DFT results

formula & space group & system & functional & result & measured \\
\hline
Au$_2$AgPt & #10 & - & PBEsol & electronic density of states near the Fermi level (within about 0.4 eV) 0.389 states/eV per atom & - \\
CdCl2-type nickelous chloride & - & -3% biaxial strain parallel to (0001) & r²SCAN+rVV10 & mean atomic volume 18.7 Å³ per atom & unstrained NiCl2 (R-3m): volume = 20.31 Å³/atom (diffraction) \\